Simulation summary

| Formula | Space group | Case | Functional | Remark | Highest zone-center phonon [cm⁻¹] | experiment |
|---|---|---|---|---|---|---|
| cubic Sc3NbO | Pm-3m, no. 221 | - | DFT (PBEsol) | without LO-TO splitting | 412 | - |
| trigonal Nb2W3Ta4 | P-3m1, no. 164 | on the lattice of Nb2W3Mo4 | r2SCAN meta-GGA | without LO-TO splitting | 242 | - |
| cubic perovskite SrFeO3 | Pm-3m, no. 221 | +3% biaxial strain in the (110) plane, other dimensions held | DFT (PBEsol) | without LO-TO splitting | 493 | unstrained SrFeO3 (cubic perovskite, Pm-3m): highest zone-centre phonon = 559 cm⁻¹ (300 K, far-infrared ellipsometry) |
| SnGe | C2/m | at 2 GPa | r2SCAN meta-GGA | without LO-TO splitting | 276 | - |
| defect chalcopyrite MnGa2S4 | - | +3% biaxial strain in the (001) plane | r2SCAN meta-GGA | without LO-TO splitting | 356 | - |
| tetragonal BaNi2P2 | I4/mmm, no. 139 | at 3 GPa | CHGNet 0.3.0 (machine-learned potential) | without LO-TO splitting | 277 | - |
| cubic Cu3AsS4 | P-43m, no. 215 | +3% biaxial strain in the (111) plane | DFT (PBEsol) | without LO-TO splitting | 315 | - |
| 2H-SiC | P6_3mc, no. 186 | +1.5% biaxial strain in the (11-20) plane | r2SCAN meta-GGA | without LO-TO splitting | 817 | unstrained SiC (3C (zinc blende), F-43m): highest zone-centre phonon = 797.5 cm⁻¹ (292 K, FTIR reflectance) |
| cubic Ba2SrSeO6 | Fm-3m, no. 225 | - | DFT (PBEsol) | without LO-TO splitting | 721 | - |
| orthorhombic RuSi | Immm, no. 71 | - | HSE06 hybrid DFT | without LO-TO splitting | 506 | - |
| Mg2CdZn2O5 | Imm2 | - | DFT (PBEsol) | without LO-TO splitting | 610 | - |
| rhombohedral ordered ScTe0.5S0.5 | R3m, no. 160 | - | r2SCAN meta-GGA | without LO-TO splitting | 331 | - |
| rhombohedral ordered Mg0.25Hg0.75Se0.25Te0.75 | R3m, no. 160 | on the lattice of MgCd3SeTe3 | DFT (PBEsol) | without LO-TO splitting | 237 | - |
| trigonal CTi2 | P-3m1, no. 164 | - | HSE06 hybrid DFT | without LO-TO splitting | 641 | - |
| trigonal ordered Cd0.5Hg0.5Se0.75Te0.25 | P3m1, no. 156 | - | SevenNet-l3i5 (machine-learned potential) | without LO-TO splitting | 176 | - |
| monoclinic MgGa2Se2Te2 | C2, no. 5 | - | r2SCAN meta-GGA | without LO-TO splitting | 268 | - |